ordered In<sub>0.5</sub>Ga<sub>0.5</sub>As<sub>0.5</sub>Sb<sub>0.5</sub> in R3m, no. 160 / PBE / electronic density of states near the Fermi level (within about 0.2 eV): 0.117 states/eV per atom
Sr<sub>2</sub>TiNbO<sub>6</sub> in P4/mmm, no. 123, -0.8% strain applied along the [001] axis / r2SCAN / electronic density of states near the Fermi level (within about 0.2 eV): 0.196 states/eV per atom
La3Sn in Pm-3m / r2SCAN / electronic density of states near the Fermi level (within about 0.2 eV): 1.294 states/eV per atom / Hill-averaged shear modulus G<sub>H</sub>: 23.97 GPa / Young's modulus (Voigt–Reuss–Hill average): 61.09 GPa / second-order elastic constant C<sub>11</sub>: 69.20 GPa / second-order elastic constant C<sub>12</sub>: 33.14 GPa / second-order elastic constant C<sub>44</sub>: 29.00 GPa
NiFe in R-3m, no. 166, -2% strain applied along the [11-20] axis / PBEsol / electronic density of states near the Fermi level (within about 0.2 eV): 0.931 states/eV per atom / mean Fermi speed: 3.404 10⁵ m/s / electron spin polarization in an energy window around E<sub>F</sub>: -40.57 % / max. atomic spin moment m<sub>s</sub>: 2.345 Bohr magnetons / E<sub>strain</sub>: 3.314 meV/atom / uniaxial stress (tension positive): -5.001 GPa; vs observed: unstrained NiFe (alloy, Fm-3m): ordered moment 2.6 μB (for Fe, neutron diffuse scattering)
ZrTaSi<sub>2</sub> in Pmm2, no. 25 / r2SCAN / electronic density of states near the Fermi level (within about 0.2 eV): 0.488 states/eV per atom / mean Fermi speed: 6.118 10⁵ m/s
TaMoRu3Co3 in #6 / r2SCAN / electronic density of states near the Fermi level (within about 0.2 eV): 0.773 states/eV per atom
Ta<sub>2</sub>VC<sub>3</sub> in Immm, no. 71, biaxial ε<sub>∥</sub> = +1.2%, (100) plane / rVV10 / electronic density of states near the Fermi level (within about 0.2 eV): 0.443 states/eV per atom
hcp Hf in P63/mmc, at 4.5 GPa / PBE / electronic density of states near the Fermi level (within about 0.2 eV): 0.779 states/eV per atom / mean Fermi speed: 3.631 10⁵ m/s
IrAl<sub>2</sub> in Fm-3m, no. 225 / r2SCAN / electronic density of states near the Fermi level (within about 0.2 eV): 0.404 states/eV per atom / mean Fermi speed: 8.826 10⁵ m/s
PbGe in P63mc / PBEsol / electronic density of states near the Fermi level (within about 0.2 eV): 0.162 states/eV per atom / mean Fermi speed: 4.181 10⁵ m/s
SrSn<sub>3</sub> in Pm-3m, no. 221, in the SrPb<sub>3</sub> lattice / MS2 (remark: doubtful) / electronic density of states near the Fermi level (within about 0.2 eV): 0.444 states/eV per atom / mean Fermi speed: 4.514 10⁵ m/s
WMoSi4 in C2/m / SCAN (remark: doubtful: the average over energy may be far from the value at the Fermi level itself, and can even change the other way) / electronic density of states near the Fermi level (within about 0.2 eV): 0.069 states/eV per atom
VHI in P6<sub>3</sub>/mmc, no. 194, external pressure of 6 GPa / LDA / electronic density of states near the Fermi level (within about 0.2 eV): 1.057 states/eV per atom / electron spin polarization in an energy window around E<sub>F</sub>: 99.78 % / max. atomic spin moment m<sub>s</sub>: 2.494 Bohr magnetons
CuScO2 in P4/mmm / r2SCAN+rVV10 / electronic density of states near the Fermi level (within about 0.2 eV): 0.288 states/eV per atom / mean Fermi speed: 5.270 10⁵ m/s
Ti<sub>2</sub>Mo<sub>2</sub>CN in I-4m2, no. 119 / WC / electronic density of states near the Fermi level (within about 0.2 eV): 0.827 states/eV per atom
VMoN<sub>2</sub> in P4/mmm, no. 123 / RPBE / electronic density of states near the Fermi level (within about 0.2 eV): 0.764 states/eV per atom / mean Fermi speed: 3.786 10⁵ m/s / electron spin polarization in an energy window around E<sub>F</sub>: 14.01 % / max. atomic spin moment m<sub>s</sub>: 1.134 Bohr magnetons